We ran HSE06 on Ga substituting for Cd (site 3 of 4) in MgCd4ZnTe6 (P3m1) (1 in 12) and found that its computed width of the largest electronic gap close to EF is 1.264 eV and its computed energy gap between occupied and unoccupied states is 0.000 eV.
We ran HSE06@PBE on substitutional Bi on the Zn site (Bi(Zn)) in AlGaS4Zn (#82) (substituted fraction x = 1/5) and found that its computed width of the largest electronic gap close to EF is 2.005 eV, its computed energy gap between occupied and unoccupied states is 0.821 eV, its M_tot per cell is 1 Bohr magnetons and its highest spin moment of any atom is 0.216 Bohr magnetons.
We ran HSE06 on a neutral missing As atom (v(As)) in half-Heusler AsIrZr (48 atoms/cell) and found that its computed width of the largest electronic gap close to EF is 0.808 eV and its computed energy gap between occupied and unoccupied states is 0.000 eV.
When Se substituting for Te in TeI4 (P-1) (1 in 6) is calculated with BEEF-vdW, the computed width of the largest electronic gap close to EF is 1.013 eV and the computed energy gap between occupied and unoccupied states is 1.013 eV.
We ran HSEsol on a neutral missing Cl atom (v(Cl)) in ClINbSe2 (#2) (30 atoms/cell) and found that its computed width of the largest electronic gap close to EF is 1.195 eV, its computed energy gap between occupied and unoccupied states is 1.195 eV, its M_tot per cell is 1 Bohr magnetons and its highest spin moment of any atom is 0.791 Bohr magnetons.
We ran r2SCAN on substitutional Se on the Te site (Se(Te)) in AlCuSTe (#9) (substituted fraction x = 1/10) and found that its computed width of the largest electronic gap close to EF is 1.765 eV and its computed energy gap between occupied and unoccupied states is 1.765 eV.
We ran PBEsol on a neutral missing N atom (v(N)) (next to 1 In and 5 Sc) in In3N8Sc5 (#65) (32 atoms/cell) and found that its computed width of the largest electronic gap close to EF is 0.535 eV and its computed energy gap between occupied and unoccupied states is 0.000 eV.
We ran PBEsol on substitutional Nb on the vanadium site (Nb(V)) in tetragonal LaO4V (#141) (substituted fraction x = 1/6) and found that its computed width of the largest electronic gap close to EF is 3.151 eV and its computed energy gap between occupied and unoccupied states is 3.151 eV. As measured, undoped LaO4V (monoclinic monazite, P21/c) has a band gap of 3.5 eV (powder).
We ran r2SCAN+rVV10 on As4Ni4Ti3 (#121) and found that its computed width of the largest electronic gap close to EF is 0.890 eV and its computed energy gap between occupied and unoccupied states is 0.890 eV.
We ran sX-LDA on Pd substituting for Li in ferroelectric LiNbO3 (R3c) (1 in 14) (remark: doubtful) and found that its computed width of the largest electronic gap close to EF is 2.112 eV. In the lab, LiNbO3 (R3c) shows an optical gap of 3.95 eV (taking the gap as indirect, at an unstated temperature, by optical absorption, on a near-stoichiometric single crystal).
When CdO5SiSn (#15) is calculated with HSE06, the computed width of the largest electronic gap close to EF is 4.179 eV and the computed energy gap between occupied and unoccupied states is 4.179 eV.
When Rb4PbBr6 (R-3c) is calculated with HSE12, the computed width of the largest electronic gap close to EF is 5.172 eV and the computed energy gap between occupied and unoccupied states is 5.172 eV.